First-principles data

According to r²SCAN, the (110) surface of BeCdO2 in I-42d (8.2 Å film) has a VBM depth below vacuum of 6.04 eV. At the r2SCAN+rVV10+SOC level, Ge3Sb2Se3Te3 in Cm shows a DOS within ~0.4 eV of EF of 0.185 states/eV per atom. According to GGA-PBEsol, Sb_Sn (site 4 of 6) in Sn2GeSi in Pm (1 in 12) has a substitutional energy of 0.54 eV. According to GGA-PBEsol, CaRhZn in Pnma (remark: without LO-TO splitting) has a top zone-centre optical mode of 223 cm⁻¹. At the r²SCAN level, Ni_Fe in Rh2O3(II)-type Fe2O3 in Pbcn (1 in 16) (remark: doubtful: the run may have ended in a false, metastable or unconverged electronic or spin state) shows a substitutional energy of 4.00 eV. According to HSE, Al_Ni in SnNiMn in F-43m (1 in 8) (remark: doubtful) has a DOS within ~0.4 eV of EF of 0.349 states/eV per atom. According to r2SCAN+rVV10, the (11-20) surface of Co6PdNi in P3m1 (5.0 Å film) has a DOS within ~0.2 eV of EF of 0.850 states/eV per atom and a maximum atom-resolved spin moment of 2.191 Bohr magnetons. According to HSE, Zn_Al (site 1 of 3) in Al3GaSb4 in Cc (1 in 12) (remark: doubtful: the cell isn't fully relaxed) has a computed maximum gap around the Fermi energy of 1.416 eV and a computed energy gap between occupied and unoccupied states of 0.000 eV. At the r²SCAN level, the (1 1 0) surface plane of Ru5ZrSc4 in P4/mmm (9.0 Å film) shows a nearest-neighbor distance averaged over all atoms of 2.704 Å, a slab thickness d between the centres of the outermost atoms of 6.805 Å and a minimum distance between any two atoms of 2.672 Å. At the r2SCANh level, SnAu2SrSe2S2 in C2 shows a computed band gap Eg of 1.57 eV. According to WC, SnCo2Sc in P4/mmm has a DOS within ~0.4 eV of EF of 0.584 states/eV per atom, a DOS spin polarization near EF of 8.46 % and a maximum atom-resolved spin moment of 0.595 Bohr magnetons. In the lab, SnCo2Sc (Fm-3m) shows an ordered moment of 0.55 μB (for Co, magnetization at 5 K). According to r2SCAN+SOC, a neutral Zn-on-Sn antisite in BaSrZn2SiSn in P3m1 (24-atom cell) has a DOS within ~0.4 eV of EF of 0.344 states/eV per atom. At the AM05 level, Ge_Sn in Sn2TlBr5 in Fmmm (1 in 8) (remark: doubtful: it includes the strain energy of another functional's geometry) shows a substitutional energy of 0.67 eV. At the r²SCAN level, neutral V_Pb (site 1 of 3) in Sn2TiPb3O9 in P3m1 (30-atom cell) shows a net magnetic moment of the simulation cell (spin only) of 1.992 Bohr magnetons and a maximum atom-resolved spin moment of 0.185 Bohr magnetons. At the LDA level, Cr3C2 in R-3c shows a DOS within ~0.2 eV of EF of 1.123 states/eV per atom. According to r²SCAN, N_S in Cu3AsS4 in P-43m (1 in 16) has a unit-cell edge length a of 5.203 Å, an average distance from the impurity site to the 4 nearest atoms of 1.930 Å and a ΔV_atom/V_atom of -3.068 %. According to r²SCAN, In_Mn in MnLaCsCl6 in P312 (1 in 6) has a unit-cell edge length a of 7.048 Å, a unit cell dimension c of 7.638 Å, an average distance from the impurity site to the 6 nearest atoms of 2.763 Å and a ΔV_atom/V_atom of 0.960 %. According to GGA-PBEsol, Sn4Cu4Pt3NiSc4 in P-43m has a V/N of 16.3 A^3/atom. According to GGA-PBEsol, the (11-20) surface plane of CuAg3 in R-3m (7.0 Å film) has a work function φ of 4.33 eV. According to GGA-PBEsol, the (1 0 1) surface plane of Al3CoRu2 in P4/mmm (5.6 Å film) has a nearest-neighbor distance averaged over all atoms of 2.468 Å, a slab thickness d between the centres of the outermost atoms of 4.522 Å and a minimum distance between any two atoms of 2.402 Å. According to HSE, Rh6MgSi4 in P-6m2 has a DOS within ~0.4 eV of EF of 0.267 states/eV per atom. According to LDA, the (001) surface of MnGeO3 in C2/c (5.2 Å film) (remark: not the ground state) has a maximum atom-resolved spin moment of 4.598 Bohr magnetons. At the PET-OMat-S (machine-learned potential) level, MnFe2Ni in R-3m shows a V/N of 10.9 A^3/atom. According to SevenNet-0 (machine-learned potential), Cd2Ac2AsPO2 in Imma has a bulk modulus B0 of 75 GPa.